Calculations on monoclinic W5V4 (space group #12) with PET-OMat-S (machine-learned potential) yield a V/N of 14.9 Å³/atom.
Calculations on Ni2AgAl3 (space group P3m1) with r²SCAN yield a V/N of 13.8 Å³/atom.
Calculations on In3Te4 (space group R-3m) (+3% uniaxial strain along [0001]) with rVV10 yield a V/N of 33.0 Å³/atom.
In experiments on unstrained C6H8Cl2N2Pd (P2/c), the volume is 11.60 Å³/atom (296 K, diffraction). With r2SCAN+rVV10, we obtain for monoclinic C6H8Cl2N2Pd (space group #13) (ε_biax = +1% in the (010) plane) a V/N of 11.4 Å³/atom.